DFT results

Within TM, orthorhombic Cs2Ni3S4 (Fmmm, orthorhombic) is found to have a formation energy of -0.8 eV/atom. Measurements on LuSe (Fm-3m) find a volume of 21.67 Å³/atom (diffraction). rocksalt LuSe (Fm-3m, cubic) was studied in SOGGA, where its volume equals 21 Å³/atom. monoclinic Co3C2Se2O10 (C2/m, monoclinic) was studied in r2SCAN+rVV10, where its largest spin moment on one atom equals 2.642 μB. The (10-10) surface of Sr2PtIn6 (P-3m1) (11.2 Å film) was studied in HSE (remark: doubtful), where its density of states within about 0.2 eV of the Fermi level equals 0.346 states/eV per atom. IrAu8 (I4/mmm) was studied in HSE, where its formation energy equals 0.2 eV/atom. Within HSE, a neutral Hf vacancy (site 2 of 3) in orthorhombic Hf3NbCN2 (Imm2, orthorhombic) (35 atoms per supercell) is found to have a density of states within about 0.4 eV of the Fermi level of 0.340 states/eV per atom. Within EAM (force field), hexagonal Zr3NiCu2Al3 (P-62m, hexagonal) is found to have a lowest optical phonon at the zone centre (negative if imaginary) of 104.7 cm⁻¹. Zn on the B site (next to 1 C) in rhombohedral B6C (R-3m, rhombohedral) (1 out of 48) was studied in HSE, where its substitution energy equals 4.4 eV. P substituting for C in Nb4AuSiC2 (P-6m2) (1 in 8) was studied in rMS-RPBEl, where its density of states within about 0.4 eV of the Fermi level equals 0.488 states/eV per atom. Within r2SCAN+SOC, a (110)-oriented surface of cubic LiTaRuSi (F-43m, cubic) (film thickness 10.6 Å) is found to have a surface energy of 2.3 J/m2. Within optB86b-vdW, a neutral native Mg interstitial in tetragonal MgCr5S8 (I-4m2, tetragonal) (relative to the pure elements, supercell of 28 atoms) (remark: doubtful: it includes the strain energy of another functional's geometry) is found to have a formation energy of -1.0 eV. Within MACE-MPA-0 (machine-learned potential), orthorhombic HfGeO4 (P21212, orthorhombic) (remark: without LO-TO splitting) is found to have a highest zone-center phonon frequency of 739 cm-1. monoclinic Ca2MnTaO6 (P21/m, monoclinic) was studied in HSE, where its largest spin moment on one atom equals 3.775 μB. Within r²SCAN, a (110)-oriented surface of tetragonal Rh5Cu (P4/mmm, tetragonal) (film thickness 7.6 Å) is found to have a density of states within about 0.2 eV of the Fermi level of 1.722 states/eV per atom. Within r²SCAN, a (010)-oriented surface of monoclinic Sr2MgPt2Sn3 (Cm, monoclinic) (film thickness 4.4 Å) is found to have a computed band gap of 0.0 eV. Within r²SCAN, a neutral In vacancy (site 1 of 2) in tetragonal Au2In2BiSb (P-4m2, tetragonal) (24 atoms per supercell) is found to have a density of states within about 0.4 eV of the Fermi level of 0.399 states/eV per atom. Within GGA-PBEsol, the (100) surface of Ca2Pd6Sb (C2/m) (19.0 Å film) is found to have a density of states within about 0.2 eV of the Fermi level of 0.448 states/eV per atom. Within LDA, CuPt-ordered GaP0.5As0.5 (R3m, rhombohedral) is found to have a volume of 21 Å³/atom. In6Al5GeP10Sb2 (Cm) (far pair) was studied in GGA-PBEsol (remark: doubtful: the reference from which the result counts may be unsound), where its interaction energy of the pair (negative for attraction) equals 0.196 eV. La3Pd3Ge (Imm2) was studied in r²SCAN, where its volume equals 25 Å³/atom. A (0001)-oriented surface of rhombohedral Sc4Co2Cu (R-3m, rhombohedral) (film thickness 7.0 Å) was studied in r²SCAN, where its density of states within about 0.2 eV of the Fermi level equals 0.921 states/eV per atom. Within r²SCAN, trigonal V2AlF9 (P-3m1, trigonal) is found to have a largest spin moment on one atom of 1.647 μB. tetragonal La2Ir4InGa3 (P-4m2, tetragonal) was studied in GGA-PBEsol, where its density of states within about 0.4 eV of the Fermi level equals 0.490 states/eV per atom, its shear modulus (Hill average) equals 35.83 GPa, its Young's modulus (Hill average) equals 99.11 GPa, its elastic constant C11 equals 189.7 GPa, its elastic constant C12 equals 101.5 GPa and its elastic constant C13 equals 122.8 GPa. Ti on the vanadium site (site 1 of 3) in monoclinic V3GaO8 (Cm, monoclinic) (16.7% Ti doping) was studied in HSE (remark: doubtful: the cells may differ in a second way, such as a distortion that only some of them made, so their differences needn't come from the stated change), where its computed widest gap near the Fermi level equals 2.094 eV and its computed gap between filled and empty levels equals 2.094 eV.